First-principles data

At the LDA level, Pb2SeTe [R-3m] (+2% biaxial strain in the (0001) plane) shows a volume of 30.0 Å³ per atom.
According to PBE, Ru2PdIrSi2 [P-6m2] has a density of states within about 0.2 eV of the Fermi level of 0.917 states/eV per atom.
According to non-SCC DFTB+LJ (tight binding), a freestanding sheet of molybdenum(IV) sulfide has a mean electron mass of 0.59 electron masses.
At the PBEsol level, Nb8C3N5 [Amm2] (+1.5% uniaxial strain along [010]) shows a lattice constant a of 2.963 Å, a lattice constant b of 11.55 Å, a lattice constant c of 10.25 Å, a density of 8.040 g/cm³, a mean distance to the nearest neighbour of 2.229 Å and a shortest distance from Nb to its first shell of neighbours of 2.225 Å.
At the PBE+U level, Sr3CaFe4O8 [Pmmm] shows a volume of 14.0 Å³ per atom.
At the PBEsol level, Sm2AuAgSb4 [P-4m2] (remark: not the ground state) shows a density of 9.383 g/cm³, a mean distance to the nearest neighbour of 2.996 Å, a lattice constant a of 4.400 Å, a lattice constant c of 9.987 Å and a mean distance from the Sm site to its 12 nearest neighbours of 3.284 Å.
According to PBEsol, AlSiGeNbO8 [I-4m2] has an energy of formation of -2.47 eV per atom.
At the r2SCAN level, Cd6SeS2Te3 [P31m] shows a volume of 30.7 Å³ per atom.
At the PET-OMat-S (machine-learned potential) level, Ge3Si [P3m1] (+0.75% biaxial strain in the (0001) plane) (remark: without LO-TO splitting) shows a top optical phonon of 378 cm⁻¹.
According to PBE, YSc2N3 [P2/m] has an energy of formation of -1.79 eV per atom.
According to PBEsol, L12 Pt3Sn [Pm-3m] has a lowest optical phonon at the zone centre (negative if imaginary) of 91.47 cm⁻¹.
At the r2SCAN level, TiMoSi4 [P2_1/m] shows a volume of 14.2 Å³ per atom.
At the PBE level, hexagonal trilithium phosphide (+1% biaxial strain in the (11-20) plane) shows a volume of 15.1 Å³ per atom. Measurements on unstrained Li3P (P63/mmc) find a volume of 14.63 Å³/atom (167 K, diffraction).
According to PET-MAD-S 1.6 (machine-learned potential), TaNbN2 [P-6] has an elastic constant C44 of 182.4 GPa.
According to PBEsol, SnCd4SeTe4 [R3m] has a density of states within about 0.2 eV of the Fermi level of 0.202 states/eV per atom.
At the PET-MAD-S 1.6 (machine-learned potential) level, Nb4Ge3C [P-43m] shows an elastic constant C11 of 111.5 GPa, an elastic constant C12 of 103.0 GPa and an elastic constant C44 of -15.96 GPa.
At the PET-MAD-S 1.6 (machine-learned potential) level, cadmium(II) oxide [P4_2/mnm] shows a lowest optical phonon at the zone centre (negative if imaginary) of 32.06 cm⁻¹.
At the WC level, cubic Ag2O [Pn-3m] (remark: without LO-TO splitting) shows a top optical phonon of 565 cm⁻¹. As measured, it has a highest zone-centre phonon of 540 cm⁻¹ (powder, 300 K, far-infrared absorption).
According to MACE-MPA-0 (machine-learned potential), delta-Pd2Al3 [P-3m1] has an energy of formation of -0.75 eV per atom.
According to PET-OMAD-S (machine-learned potential), Ti5V2C2N5 [R3m] has a lowest optical phonon at the zone centre (negative if imaginary) of 105.2 cm⁻¹.
At the r2SCAN level, La2LuAlO6 [P-6m2] shows a theoretical band gap of 3.84 eV.
According to r2SCAN, GeSc2Se2Te2 [I-4m2] has a hole mass (harmonic mean over directions) of 0.408 m_e.
According to PBE, CrFeBAs [Pmn21] (remark: doubtful) has a net moment of 0.55 μB per atom.
According to PET-OMat-S (machine-learned potential), Pt2CoNi2Al5 [C2/m] (+1.6% uniaxial strain along [010]) has an energy relative to the unstrained cell of 1.416 meV/atom and a uniaxial stress, positive in tension of 2.121 GPa.
According to LDA, MgCdSn2O4 [Pm] has a mean electron mass of 0.42 electron masses.
According to PBE+D3(BJ), HfPt3Se8 [C2/m] (remark: without LO-TO splitting) has a top optical phonon of 222 cm⁻¹.
According to LDA, Pb2HfZrO6 [P4/mmm] (remark: without LO-TO splitting) has a top optical phonon of 789 cm⁻¹.
At the r2SCAN level, HfSnS3O [Cm] (+2.4% uniaxial strain along [010]) shows a lattice constant a of 8.097 Å, a lattice constant b of 8.681 Å, a lattice constant c of 7.250 Å, a density of 5.354 g/cm³, a mean distance to the nearest neighbour of 2.240 Å and a shortest distance from Hf to its first shell of neighbours of 1.917 Å.
According to PBEsol, L21 Ni2MnGa (+1.5% biaxial strain in the (111) plane) has a lattice constant a of 5.754 Å, a density of 8.442 g/cm³, a mean distance to the nearest neighbour of 2.452 Å, a shortest distance from Ga to its first shell of neighbours of 2.451 Å, a longest distance from Ga to its first shell of neighbours of 2.505 Å and a strain normal to the (111) plane of -0.770 %. In experiments on unstrained Ni2MnGa (L21, Fm-3m), the density is 8.13 g/cm³ (293 K, X-ray density from cell 5.827 A, X-ray diffraction). In experiments on unstrained Ni2MnGa (austenite, Fm-3m), a = 5.81 Å.
At the SevenNet-l3i5 (machine-learned potential) level, SnGeSi2O8 [C2] (+2% uniaxial strain along [100]) shows a volume of 16.5 Å³ per atom.
According to PBE, MgZn2Te3 [P-4m2] (+4.5% shear strain between [100] and [001]) has a mean electron mass of 0.12 electron masses.
According to r2SCAN, CuZnAlSb2 [Pmmm] (remark: doubtful: it includes the strain energy of another functional's geometry) has an energy of formation of 0.25 eV per atom.